Simulation summary

Q: What does MACE-MPA-0 (machine-learned potential) give for TaRuPt4 [F-43m] (on the lattice of TaRuNi4)?
A: The lowest optical phonon frequency at Γ (imaginary shown as negative) is -140.9 cm⁻¹.

Q: What does PET-OMat-S (machine-learned potential) give for Mg3TaPd4 [P4/mmm]?
A: The formation enthalpy is -0.59 eV atom⁻¹.

Task: estimate the r2SCAN result for BaSrMg4Ag6 [P6/mmm, #191].
Answer: density ρ 5.742 g/cc, average nearest-neighbor distance 2.926 angstrom, unit cell dimension a 6.037 angstrom, c-axis length 8.883 angstrom, average distance from Sr to its 18 nearest neighbors 3.652 angstrom and average distance from Ba to its 18 nearest neighbors 3.668 angstrom

Q: What does PBEsol+DMFT give for Co3PdC [Pm-3m, #221]?
A: The long-time d-shell moment in the paramagnet (maximum over sites) is 0.784 μ_B, the largest instantaneous d-shell magnetic moment is 1.602 μ_B and the mass enhancement m*/m is 2.490.

Q: What does WC give for SnAs [P6_3/mmc, #194] (remark: doubtful)?
A: The Fermi-surface average of vF is 9.056 10⁵ m/s.

Task: estimate the PBEsol result for MoWAl [Cmcm, #63].
Answer: lowest optical phonon frequency at Γ (imaginary shown as negative) -57.51 cm⁻¹

Q: What does CAM-B3LYP give for LuGe2NbO8 [I-4, #82]?
A: The elastic tensor component C33 is 292.1 GPa, the elastic tensor component C44 is 73.47 GPa, the Poisson's ratio (Voigt–Reuss–Hill average) is 0.312, the longitudinal sound velocity vl (polycrystalline) is 7.003 km/s, the vt (polycrystal) is 3.661 km/s and the Debye temperature derived from elastic moduli is 558.4 K.

Experimentally, unstrained LiNbO3 (trigonal, R3c) has a band gap of 4.0 eV.
Task: estimate the LAK result for ilmenite LiNbO3 (biaxially strained by +2% in the (11-20) plane, cell otherwise fixed).
Answer: theoretical band-gap energy 4.58 eV

Q: What does LDA give for ordered Si0.5Ge0.5Cl2 [Pmn2_1, #31] (+3% equibiaxial strain in (100))?
A: The total energy per atom referenced to zero strain is 3.124 meV per atom and the average in-plane stress (tensile positive) is 0.579 GPa.

Task: estimate the HSE06 result for Sc2FeRuIn2 [Amm2, #38] (uniaxial strain ∥ [100]: +2.4%).
Answer: volume per atom 17.9 Å^3/atom

Q: What does r2SCAN give for NaIn3P2Te2 [P-4m2, #115] (-2% equibiaxial strain in (001))?
A: The total energy per atom referenced to zero strain is 5.067 meV per atom and the average in-plane stress (tensile positive) is -1.327 GPa.

Task: estimate the r2SCAN result for Al2SiTe [I-42d] (remark: doubtful).
Answer: CBM effective mass 0.34 m_0

Task: estimate the HSE06 result for CuSn2 [Pnnm, #58].
Answer: theoretical band-gap energy 0.00 eV

Task: estimate the RPA@r²SCAN result for K3H2F [P-3m1].
Answer: formation enthalpy -1.17 eV atom⁻¹

In the lab, unstrained MgGeO3 (C2/c) shows a volume of 10.88 Å³/atom (293 K, diffraction).
Q: What does HSE06+D3 give for MgGeO3 [P2_1/m, #11] (+2.4% equibiaxial strain in (001))?
A: The volume per atom is 12.4 Å^3/atom.

Task: estimate the PBEsol result for Cd3SnSe4 [I-42m].
Answer: lowest optical phonon frequency at Γ (imaginary shown as negative) 32.04 cm⁻¹, average high-frequency dielectric constant 8.407 and long-wavelength refractive index n∞ averaged over polarisation directions 2.900

Q: What does SG4 give for SrCaSc2P2O2 [Pm, #6]?
A: The bulk modulus is 53 GPa.

Q: What does r2SCAN give for WAu6Sn [P4/mmm, #123]?
A: The density of states within about 0.2 eV of the Fermi energy is 0.572 states/eV per atom.

Task: estimate the r²SCAN+SOC result for LaTiCu2Ga [I-4m2, #119].
Answer: density of states within about 0.2 eV of the Fermi energy 0.833 states/eV per atom

Q: What does HSE06 give for TaAlF6 [Fm-3m, #225]?
A: The formation enthalpy is -2.89 eV atom⁻¹.

Q: What does PET-MAD-S 1.6 (machine-learned potential) give for TlInCl2F4 [C2/m, #12]?
A: The GH is 17.14 GPa, the VRH Young's modulus is 43.77 GPa, the Poisson's ratio (Voigt–Reuss–Hill average) is 0.277, the longitudinal sound velocity vl (polycrystalline) is 3.196 km/s, the vt (polycrystal) is 1.776 km/s and the Debye temperature derived from elastic moduli is 225.5 K.

Q: What does HSE06 give for NiIn2 [I4/mcm, #140] (remark: without LO-TO splitting)?
A: The top zone-centre optical mode is 200 cm⁻¹.

Task: estimate the r2SCAN result for Cu2Al [P2_1/m, #11].
Answer: volume per atom 12.4 Å^3/atom

Experiment gives unstrained PdTe (P63/mmc) an electron–phonon coupling constant of 0.7 (polycrystal, by McMillan's formula, McMillan formula from Tc and a Debye temperature of 200 K).
Q: What does PBEsol give for kotulskite (PdTe) [P63/mmc] (+1.2% biaxial strain in the (10-10) plane)?
A: The lowest optical phonon frequency at Γ (imaginary shown as negative) is 74.90 cm⁻¹, the e-ph coupling constant is 0.697 and the mean free path of electrons at room temperature is 4.973 nm.